1. olivine FeLiPO4, +0.5% uniaxial deformation along [100]: PET-OMat-S (machine-learned potential) (remark: not the ground state) volume 10.8 Å³ per atom [experimental value: unstrained FeLiPO4 (Pnma): volume = 10.41 Å³/atom (diffraction)]
2. Al2PBi (space group P3m1), (11-20)-plane biaxial strain: +0.8%: SevenNet-0 (machine-learned potential) volume 26.3 Å³ per atom
3. Sn2BiNaO6 (space group P4mm), under 3 GPa: MACE-MPA-0 (machine-learned potential) volume 13.7 Å³ per atom
4. AgNi4Er (space group F-43m): GGA-PBEsol volume 13.4 Å³ per atom
5. PdCo5Fe4 (space group Cmmm): EAM (force field) volume 11.7 Å³ per atom
6. AlGa2In3N6 (space group Cm): GFN1-xTB (tight binding) volume 14.8 Å³ per atom
7. Mg2AgCd (space group Fm-3m): GGA-PBEsol volume 18.9 Å³ per atom
8. β-Si3N4 (space group P6_3/m): MACE-MPA-0 (machine-learned potential) volume 10.6 Å³ per atom [experimental value: volume = 10.39 Å³/atom (200 K, diffraction)]